DFT results

SnSi2Ge3 (space group Imm2), (001)-plane biaxial strain: +2.4%, cell clamped out of plane | MACE-MPA-0 (machine-learned potential) (remark: without LO-TO splitting) | highest zone-center phonon: 272 cm-1
γ-indium(II) selenide | PET-OMAD-S+D3(BJ) (machine-learned potential) (remark: without LO-TO splitting) | highest zone-center phonon: 228 cm-1 [experimental value: highest zone-centre phonon 227 cm⁻¹ (gamma (layered), Raman)]